First-principles data

Q: What does HSEsol give for Na4LiBr5 (space group I4/mmm) (+0.5% uniaxial strain along [001])?
A: The calculated smallest direct gap is 5.117 eV.

Q: What does HSE06 hybrid DFT give for monoclinic Ge2 S1 Sb2 Te4 (space group #8)?
A: The calculated smallest direct gap is 0.647 eV.

Q: What does DFT (PBE) give for K2CO3 (space group P63/mmc) (+1.5% uniaxial strain along [0001])?
A: The calculated smallest direct gap is 3.238 eV.

Experiment gives TlBr (Pm-3m) a smallest direct gap of 3.02 eV.
Task: estimate the PBE0 result for CsCl-type thallium(I) bromide.
Answer: calculated smallest direct gap 3.295 eV

Task: estimate the HSE06@PBE result for rhombohedral strontium aluminum zirconium oxide SrAl₂ZrO₆ (space group #155) (at 12 GPa).
Answer: calculated smallest direct gap 5.669 eV

Task: estimate the GW (G0W0@PBE) result for SnPtS4 (space group P-3m1).
Answer: calculated smallest direct gap 1.933 eV

Q: What does HSE06@PBE give for MgZnS2 (space group P-4m2)?
A: The calculated smallest direct gap is 3.610 eV.

In the lab, CdS (sphalerite, F-43m) shows a band gap of 2.42 eV (298 K).
Q: What does HSE06 hybrid DFT give for CdS (space group P63mc)?
A: The calculated smallest direct gap is 2.216 eV.

Task: estimate the r2SCAN meta-GGA result for monoclinic Na₂CO₃ (soda ash) (space group #12) (-0.75% biaxial strain in the (001) plane).
Answer: calculated smallest direct gap 4.902 eV

Task: estimate the HSE06@PBE result for a sheet of BiSbTe3 (remark: doubtful).
Answer: calculated smallest direct gap 1.566 eV

Measurements on YN (Fm-3m) find a smallest direct gap of 1.45 eV (powder, optical absorption edge).
Q: What does DFT (PBEsol) give for rock-salt yttrium mononitride (space group #225) (remark: doubtful: the gap is so narrow that the bands may be crossed or inverted)?
A: The calculated smallest direct gap is 0.453 eV.

Task: estimate the HSE06 hybrid DFT result for orthorhombic Ge1 Si5 (space group #38).
Answer: calculated smallest direct gap 1.154 eV

Task: estimate the DFT-LDA result for a 2D form of ordered GaSe₀.₅S₀.₅.
Answer: calculated smallest direct gap 2.395 eV

As measured, Ga2AlN3 (alloy, P63mc) has a band gap of 4.09 eV (film, photoluminescence peak).
Task: estimate the TASK result for orthorhombic gallium aluminum nitride Ga₂AlN₃ (space group #71).
Answer: calculated smallest direct gap 2.812 eV

Q: What does HSE06@PBE give for monoclinic indium gallium aluminum nitride In₂Ga₃AlN₆ (space group #8) (+3% biaxial strain in the (001) plane, other dimensions held)?
A: The calculated smallest direct gap is 1.850 eV.

Q: What does HSE06 hybrid DFT give for rhombohedral silver tantalum niobium oxide Ag₂TaNbO₆ (space group #146)?
A: The calculated smallest direct gap is 3.463 eV.

In experiments on unstrained BeO (P63mc), the band gap is 10.6 eV.
Task: estimate the GW (G0W0@LDA) result for wurtzite BeO (space group P63mc) (+1.6% uniaxial strain along [0001]).
Answer: calculated smallest direct gap 10.54 eV

Task: estimate the HSE06@PBE result for monoclinic Li5 O5 Sb1 (space group #12) (-3% uniaxial strain along [001]).
Answer: calculated smallest direct gap 5.189 eV

When Mg0.25Zn0.75S (alloy, P63mc) is measured, the band gap is 3.95 eV (film, 300 K, optical transmission).
Q: What does DFT (PBEsol) give for trigonal ordered Mg₀.₂₅Zn₀.₇₅S (space group #156) (+0.75% biaxial strain in the (0001) plane)?
A: The calculated smallest direct gap is 2.193 eV.

Q: What does WC give for orthorhombic ordered Si₀.₅Ge₀.₅ (space group #51)?
A: The calculated smallest direct gap is 0.481 eV.

Q: What does HSE06 hybrid DFT give for trigonal Ga1 N2 Sb1 (space group #156)?
A: The calculated smallest direct gap is 0.936 eV.

Task: estimate the DFT (PBEsol) result for Al5P3As2 (space group I-4m2) (-0.75% biaxial strain in the (110) plane).
Answer: calculated smallest direct gap 1.380 eV

In experiments on CsBr (Pm-3m), the band gap is 7.3 eV.
Task: estimate the PBE0 result for rock-salt cesium bromide (space group #225).
Answer: calculated smallest direct gap 6.330 eV

Q: What does HSE06@PBE give for monoclinic barium calcium magnesium arsenide BaCaMg₄As₄ (space group #10) (-1.6% biaxial strain in the (001) plane)?
A: The calculated smallest direct gap is 1.839 eV.